optB86b-vdW gives 1T-TiSe$_{2}$ (remark: doubtful: it includes the strain energy of another functional's geometry) a formation energy per atom of -1.1 eV/atom.

Measurements on KHF2 (I4/mcm) find a formation enthalpy of -920.1 kJ/mol, or -2.384 eV/atom (tetragonal, 298 K). r²SCAN predicts that α-KHF2 (I4/mcm) has a formation energy per atom of -2.4 eV/atom.

PBE gives HfPbO$_{3}$ (Pbam) (remark: doubtful: it includes the strain energy of another functional's geometry) a formation energy per atom of -2.6 eV/atom.

Experimentally, Ni3Nb (Pmmn) has a formation enthalpy of -0.33 eV per atom (give or take 0.049, by calorimetry). LDA gives D0a Ni$_{3}$Nb a formation energy per atom of -0.4 eV/atom.

When SnSe (Pnma) is measured, the formation enthalpy is -88.7 kJ/mol (298.15 K). PBEsol predicts that rocksalt SnSe (Fm$\bar{3}$m) has a formation energy per atom of -0.5 eV/atom.

RPBE gives Fe$_{2}$BaS$_{4}$ (I4/m) (remark: doubtful: it includes the strain energy of another functional's geometry) a formation energy per atom of -0.7 eV/atom.

Experimentally, SiO2 (P3221) has a formation enthalpy of -910.9 kJ/mol (low quartz (α-quartz), 298 K). LDA predicts that α-quartz SiO2 (P3221) has a formation energy per atom of -3.1 eV/atom.

Experimentally, AlPd (phase not stated) has a formation enthalpy of -185 kJ/mol. SevenNet-l3i5 (machine-learned potential) predicts that B20 AlPd has a formation energy per atom of -0.9 eV/atom.

PBEsol predicts that Zr$_{4}$CuLiSb$_{6}$ (I$\bar{4}$2m) has a formation energy per atom of -0.5 eV/atom.

PET-OMat-S (machine-learned potential) gives FeNi (P$\bar{6}$m2) a formation energy per atom of 0.0 eV/atom.

PET-MAD-S 1.6 (machine-learned potential) predicts that SnSi9Ge2 (Fmm2) has a formation energy per atom of 0.2 eV/atom.

PBE gives PbCdPt (P4/nmm) a formation energy per atom of -0.2 eV/atom.

PBEsol predicts that Al7P2As2Sb3 (R3m) has a formation energy per atom of -0.3 eV/atom.

PBEsol predicts that an atomically thin sheet of Ta$_{3}$Br$_{8}$ has a formation energy per atom of -1.0 eV/atom.

PBE gives TaNb3As6P2 (Cm) a formation energy per atom of -0.6 eV/atom.

revPBE predicts that YRe2SiC (Cmcm) has a formation energy per atom of -0.5 eV/atom.

PET-MAD-S 1.6+D3(BJ) (machine-learned potential) gives CsMgBr3 (P63/mmc) a formation energy per atom of -2.1 eV/atom.

Measurements on CV2 (phase not stated) find a formation enthalpy of -35.4 kcal/mol (298 K). PBE predicts that CV$_{2}$ (P$\bar{3}$m1) (remark: doubtful: it includes the strain energy of another functional's geometry) has a formation energy per atom of -0.5 eV/atom.

r²SCAN gives Ni$_{6}$CoMn (P4/mmm) (remark: doubtful: it includes the strain energy of another functional's geometry) a formation energy per atom of -0.1 eV/atom.

PBE predicts that NiPt$_{2}$Co (Pmmm) (remark: doubtful: it includes the strain energy of another functional's geometry) has a formation energy per atom of -0.1 eV/atom.

r²SCAN gives YLaGeI$_{2}$ (R3m) (remark: doubtful: it includes the strain energy of another functional's geometry) a formation energy per atom of -1.6 eV/atom.

r²SCAN gives GeSc2Se2Te2 (Imm2) (remark: doubtful: it includes the strain energy of another functional's geometry) a formation energy per atom of -1.1 eV/atom.

vdW-DF-cx gives WCu$_{2}$S$_{4}$ (P$\bar{4}$2m) (remark: doubtful: it includes the strain energy of another functional's geometry) a formation energy per atom of -0.5 eV/atom.

Experiment gives SiSe2 (phase not stated) a formation enthalpy of -177.6 kJ/mol (single crystal, 298.15 K, fluorine combustion calorimetry). PBEsol gives SiSe$_{2}$ (I$\bar{4}$2d) a formation energy per atom of -0.4 eV/atom.